Simulation summary

When Cs3Cu2I5 (Pnma) is measured, the optical gap is 4.25 eV (as the lowest-energy peak, at 10 K, by photoluminescence excitation spectroscopy, on a single crystal).
Task: estimate the PBE result for Cs3Cu2I5 [Pnma, No. 62].
Answer: calculated band gap 2.3 eV

In experiments on Tl2TeBr6 (P4/mnc), the optical gap is 2.06 eV (optical).
Task: estimate the HSE06, corrected for spin-orbit coupling result for Tl2TeBr6 [P4/mnc].
Answer: calculated band gap 2.6 eV

As measured, RbCu2VS4 (Ama2) has a band gap of 1.45 eV (optical measurement).
Task: estimate the HSEsol result for RbCu2VS4 [Ama2, No. 40].
Answer: calculated band gap 2.2 eV

In the lab, EuIn2As2 (P63/mmc) shows a band gap of 0.1 eV (doped, infrared interband onset).
Q: What does HSE06+D3 give for EuIn2As2 [P63/mmc, No. 194]?
A: The calculated band gap is 0.1 eV.

Measurements on BiCu3S3 (P212121) find an optical gap of 1.45 eV (approximate value).
Q: What does DD-r2SCANH with spin-orbit coupling give for BiCu3S3 [P212121] (on the r2SCAN structure)?
A: The calculated band gap is 1.2 eV.

Task: estimate the QSGW with the vertex result for CsTa3O6(SeO3)2 [P-3m1] (on the r2SCAN structure).
Answer: calculated band gap 5.5 eV

Experiment gives Cd12Ge17B8O58 (phase not stated) a band gap of 4.27 eV (powder).
Q: What does HSE06 give for Cd12Ge17B8O58 [P-4, No. 81] (on the r2SCAN structure)?
A: The calculated band gap is 3.8 eV.

In the lab, CdCl2 (R-3m) shows a band gap of 6.4 eV (single crystal, near-normal-incidence reflectance).
Q: What does G0W0@r2SCAN give for cadmium chloride [R-3m, No. 166] (on the r2SCAN+rVV10 structure)?
A: The calculated band gap is 5.9 eV.